HSE06@PBE predicts that Hf2Li6O7 (C2/c) (+3% biaxial strain parallel to (001)) has a calculated band gap of 5.83 eV. DFT (r2SCAN) predicts that wurtzite AlN (P63mc) has a longitudinal speed of sound in a polycrystal of 10.92 km/s, a transverse speed of sound in a polycrystal of 6.391 km/s and an elastic Debye temperature of 967.0 K. In the lab, AlN (P63mc) shows a longitudinal speed of sound of 10.7 km/s (ceramic, density 3.23 g/cm3), a transverse speed of sound of 6.333 km/s (wurtzite) and a Debye temperature of 1150 K (298 K). hybrid DFT (HSE06) gives a sheet of ScSbSeTe2 (+0.5% uniaxial strain along a shortest lattice vector) (remark: doubtful: the k-points may have missed a band edge, or a crossing of bands) an ionization energy of 6.25 eV. MEAM (force field) predicts that Co3Mn (P-6m2) has a lowest optical phonon at the zone centre (negative if imaginary) of 97.83 cm⁻¹. DFT (LDA) predicts that YLaO3 (P-3m1) has a lattice constant a of 3.752 Å, a lattice constant c of 11.67 Å, a density of 6.442 g/cm³, a mean distance to the nearest neighbour of 2.313 Å, a shortest distance from La to its first shell of neighbours of 2.281 Å and a longest distance from La to its first shell of neighbours of 2.633 Å. Tersoff (force field) gives ordered Si0.5Ge0.5 (Imm2) (+2% biaxial strain parallel to (001)) (remark: without LO-TO splitting) a highest zone-center phonon of 485 cm⁻¹. Experimentally, Si0.5Ge0.5 (diamond-type random alloy, Fd-3m) has a highest zone-centre phonon of 490 cm⁻¹ (film, 300 K, Raman scattering). DFT (PBE) gives SnCoNa2O4 (C2/m) (-2% biaxial strain parallel to (001)) a largest spin moment on one atom of 2.475 μB, an energy relative to the unstrained cell of 6.163 meV/atom and a mean in-plane stress, positive in tension of -4.343 GPa. DFT (PBE) gives NbNaS2 (P63/mmc) a calculated band gap of 0.61 eV. DFT (PBEsol) gives Fe2CoPt (Cmcm) a density of states within about 0.2 eV of the Fermi level of 0.822 states/eV per atom, a spin polarisation near the Fermi level of -52.84 % and a largest spin moment on one atom of 2.672 μB. SCAN gives Sn2BiKO6 (Amm2) a calculated smallest direct gap of 2.330 eV. DFT (PBEsol) predicts that Ga4PAs3 (Amm2) (-1.5% biaxial strain in the (001) plane) has a calculated band gap of 0.76 eV. Experimentally, Ga4PAs3 (alloy, F-43m) has a band gap of 1.72 eV (film, photoluminescence). SCAN gives Sn2ZnMgH6 (Amm2) (remark: doubtful: it includes the strain energy of another functional's geometry) a formation energy of 0.28 eV per atom. PET-OMAD-S (machine-learned potential) gives NiCoMoSi6 (I4mm) (+3% equibiaxial strain in (001), other strain components zero) an energy relative to the unstrained cell of 24.96 meV/atom and a mean in-plane stress, positive in tension of 9.170 GPa. DFT (LDA) gives MoSe2 (Pa-3) (at 1.5 GPa) a density of states within about 0.4 eV of the Fermi level of 0.806 states/eV per atom, a spin polarisation near the Fermi level of -7.29 % and a largest spin moment on one atom of 1.725 μB. DFT (PBEsol) gives Ni4PtSi10 (R-3m) a density of states within about 0.4 eV of the Fermi level of 0.288 states/eV per atom. r²SCANh+D4 predicts that La2O3 (P6/mmm) (initialized in the P-62m phase) has a calculated smallest direct gap of 3.159 eV. Measurements on La2O3 (C-form, Ia-3) find an optical gap of 5.6 eV (film, onset of strong absorption, UV absorption edge). DFT (PBEsol) predicts that marcasite RuP2 (ε_[100] = +3%, uniaxial) has a volume of 14.5 Å³ per atom. When unstrained RuP2 (Pnnm) is measured, the volume is 14.42 Å³/atom (diffraction). DFT (r2SCAN) predicts that an isolated sheet of MoW3S7Te (-1.2% in-plane biaxial strain) has an electron effective mass of 0.45 electron masses. DFT (r2SCAN) gives PbVS2 (P63/mmc) (remark: doubtful) a density of states within about 0.2 eV of the Fermi level of 0.374 states/eV per atom. PBE+D3(BJ) gives VTi3S5Se3 (P3m1) a density of 4.327 g/cm³, a mean distance to the nearest neighbour of 2.438 Å, a lattice constant a of 3.322 Å, a lattice constant c of 23.77 Å and a mean distance from the Ti site to its 6 nearest neighbours of 2.464 Å. SCAN predicts that clausthalite (PbSe) (remark: doubtful: it includes the strain energy of another functional's geometry) has a formation energy of -0.57 eV per atom. Experimentally, it has a formation enthalpy of -100.3 kJ/mol (single crystal, from cell data at 490-600 K, recalculated to 298.15 K, electrochemical cell). DFT (PBE) gives ordered Hf0.5Zr0.5N (P4/mmm) (remark: without LO-TO splitting) a highest zone-center phonon of 502 cm⁻¹. PET-MAD-S 1.6 (machine-learned potential) gives Ge2BiSb3Te8 (R3m) a formation energy of 0.03 eV per atom. DFT (PBE) predicts that AgW6 (Fmmm) (+0.8% biaxial strain parallel to (100)) has a calculated band gap of 0.00 eV. DFT (PBEsol) gives ordered CdS0.5Se0.5 (P3m1) (P3m1 configuration, 38% heteroatomic pairs) an energy relative to the P3m1 order with 25% unlike pairs of 0.235 meV/atom. DFT (PBE) predicts that CuPt-ordered InAs0.5Sb0.5 (R3m) has a density of 5.359 g/cm³, a mean distance to the nearest neighbour of 2.730 Å, a lattice constant a of 4.536 Å, a lattice constant c of 22.24 Å and a mean distance from the In site to its 4 nearest neighbours of 2.780 Å. PET-MAD-S 1.6 (machine-learned potential) predicts that YAgSi (P-62m) has a volume of 20.1 Å³ per atom. r²SCAN+D3(BJ)-ATM gives HfSSe (P3m1) a calculated band gap of 1.05 eV. WC predicts that SnSi2O6 (C2) (P = 6 GPa) (remark: doubtful) has a hole mass (harmonic mean over directions) of 2.748 m_e. SevenNet-l3i5 (machine-learned potential) predicts that La5YO9 (P3m1) has a lowest optical phonon at the zone centre (negative if imaginary) of 44.51 cm⁻¹. MACE-MPA-0 (machine-learned potential) predicts that CoNiSi4 (P4/mmm) (-1.5% uniaxial strain along [100]) has an energy relative to the unstrained cell of 1.730 meV/atom and a uniaxial stress, positive in tension of -2.780 GPa. DFT (r2SCAN) gives CTiO4 (F-43m) (remark: doubtful) a hole mass (harmonic mean over directions) of 1.576 m_e.